Within r²SCAN, Hf<sub>3</sub>NiO (space group Cmcm) is found to have a formation energy of -1.36 eV per atom.

Ti2GeSi3 (space group Amm2) was studied in r²SCAN, where its formation energy equals -0.49 eV per atom.

Y2NiGe (space group P21/m) was studied in r²SCAN, where its formation energy equals -0.72 eV per atom.

Within r²SCAN, ordered Cd<sub>0.2</sub>Zn<sub>0.8</sub>Se (space group I-4m2) is found to have a formation energy of -0.82 eV per atom.

Within r2SCAN+rVV10, K<sub>3</sub>SbO<sub>4</sub> (space group P2/c) is found to have a formation energy of -1.76 eV per atom.

Within HSE06, YV<sub>3</sub>O<sub>9</sub> (space group P2<sub>1</sub>/m) is found to have a formation energy of -2.66 eV per atom.

Within r²SCAN, ScInO<sub>3</sub> (space group R-3) is found to have a formation energy of -2.82 eV per atom.

Within r²SCAN, LaHg<sub>3</sub> (space group P6<sub>3</sub>/mmc) is found to have a formation energy of -0.51 eV per atom.

Within r2SCAN+rVV10, Sn<sub>3</sub>W(PO<sub>4</sub>)<sub>6</sub> (space group R3) is found to have a formation energy of -2.28 eV per atom.

Within r²SCAN, MoP (space group P-6m2) is found to have a formation energy of -0.70 eV per atom.

When YOF (R-3m) is measured, the formation enthalpy is -1235 kJ/mol (powder, 298 K, oxide melt drop solution calorimetry). rhombohedral YOF (space group R-3m) was studied in r²SCAN, where its formation energy equals -4.21 eV per atom.

C1b MnPtSn was studied in r²SCAN, where its formation energy equals -0.55 eV per atom.

Experimentally, BeO (P63mc) has a formation enthalpy of -145.4 kcal/mol (α, 298 K). Within r²SCAN, wurtzite BeO is found to have a formation energy of -2.97 eV per atom.

Ti<sub>4</sub>ZnIn<sub>3</sub> (space group P4/mmm) was studied in PBEsol, where its formation energy equals -0.21 eV per atom.

In experiments on CuP2 (P21/c), the formation enthalpy is -29 kcal/mol (298 K). CuP<sub>2</sub> (space group P2<sub>1</sub>/c) was studied in r²SCAN, where its formation energy equals -0.17 eV per atom.

Measurements on HgS (α (cinnabar), P3121) find a formation enthalpy of -58.2 kJ/mol (298 K). HgS (space group P6<sub>3</sub>mc) was studied in r²SCAN, where its formation energy equals -0.21 eV per atom.

ZnTi<sub>2</sub>VN<sub>2</sub> (space group P6<sub>3</sub>/mmc) was studied in PBEsol, where its formation energy equals -1.16 eV per atom.

In experiments on SnF2 (monoclinic, C2/c), the formation enthalpy is -649 kJ/mol. Within HSE06, SnF<sub>2</sub> (space group P4<sub>1</sub>2<sub>1</sub>2) is found to have a formation energy of -2.29 eV per atom.

Within r2SCAN+rVV10, Ta<sub>2</sub>Te<sub>9</sub> (space group P-1) is found to have a formation energy of -0.24 eV per atom.

Within r²SCAN, Ta<sub>4</sub>SiC<sub>2</sub> (space group Cmcm) is found to have a formation energy of -0.63 eV per atom.

Within r²SCAN, PuIn<sub>5</sub> (space group Cmmm) is found to have a formation energy of -0.25 eV per atom.

Within r²SCAN, Pd<sub>4</sub>Au<sub>5</sub> (space group I4/mmm) is found to have a formation energy of -0.10 eV per atom.

MgGa2GeN4 (space group I-42m) was studied in r2SCAN+rVV10, where its formation energy equals -0.73 eV per atom.

Co<sub>2</sub>Ni<sub>4</sub>Cu (space group R-3m) was studied in r²SCAN, where its formation energy equals 0.02 eV per atom.